Computed values

[r2SCAN meta-GGA] bcc Na: elastic shear modulus = 3 GPa, elastic modulus (E) = 8 GPa [experiment: shear modulus = 2.53 GPa, Young's modulus = 6.8 GPa (bcc)]
[r2SCAN meta-GGA] Cu3Sn in P63/mmc: elastic shear modulus = 47 GPa, elastic modulus (E) = 126 GPa [experiment: Cu3Sn (Cmcm): Young's modulus = 123.2 GPa (by the pulse-echo method); Cu3Sn (Pmmn): shear modulus = 41.69 GPa (293 K, from Young's modulus and Poisson's ratio measured in compression)]